Computed values

Formula & Symmetry & Case & Theory & Remark & Result & experimental value \\
\hline
antiperovskite ZnNi$_{3}$C & - & Cu substitutional on Zn, sublattice concentration 1/8 & r2SCAN & - & electronic density of states near the Fermi level (within about 0.4 eV) 0.643 states/eV per atom & - \\
hexagonal Ni$_{3}$BaGe$_{2}$ & P6$_{3}$/mmc & Ga substitutional on Ge, sublattice concentration 1/12 & HSE06 & - & electronic density of states near the Fermi level (within about 0.4 eV) 0.456 states/eV per atom & - \\
tetragonal Ni$_{12}$VSb$_{3}$ & P4/mmm & - & PBEsol & - & single-crystal elastic constant C33 274.5 GPa; single-crystal elastic constant C44 83.86 GPa; Poisson's ratio (Voigt–Reuss–Hill average) 0.330 & - \\
monoclinic titanium trisulfide & P2$_{1}$/m & - & HSE06 & - & computed maximum gap around the Fermi energy 1.092 eV; computed ε(lowest unoccupied) − ε(highest occupied) 1.092 eV & optical gap = 1.0 eV (rounded literature value) \\
tetragonal Ti$_{5}$HfN$_{6}$ & P4/mmm & - & SOGGA & - & electronic density of states near the Fermi level (within about 0.4 eV) 0.409 states/eV per atom & - \\
rhombohedral Cu$_{3}$K$_{3}$P$_{2}$ & R$\bar{3}$m & neutral He interstitial, 32 atoms per supercell, pure elements as reference & PET-OMat-S (machine-learned potential) & - & energy of formation 0.39 eV & - \\
BaNi3 & R-3m & - & HISS & - & electronic density of states near the Fermi level (within about 0.2 eV) 0.513 states/eV per atom; average electron speed at the Fermi level 5.010 10⁵ m/s & - \\
beta-lithium orthotantalate & C2/c & - & LDA & doubtful: it includes the strain energy of another functional's geometry & E$_{form}$ -2.91 eV/atom & - \\
rhombohedral TaTlF$_{6}$ & R$\bar{3}$ & neutral H interstitial, 32 atoms per supercell, pure elements as reference & N12 & doubtful: it includes the strain energy of another functional's geometry & energy of formation 2.30 eV & - \\
orthorhombic SnSr$_{2}$ & Pnma & (001)-oriented surface, 10.0 Å thick & SOGGA & - & ionization potential (IP) 2.58 eV & - \\
monoclinic InZn$_{2}$Rh$_{8}$Sc$_{4}$Ge & C2/m & - & LDA & - & electronic density of states near the Fermi level (within about 0.4 eV) 0.273 states/eV per atom & - \\
tetragonal Al$_{6}$PtSr & P4/mmm & neutral Sr self-interstitial, 32 atoms per supercell, pure elements as reference & HSE06 & doubtful: it includes the strain energy of another functional's geometry & energy of formation 2.76 eV & - \\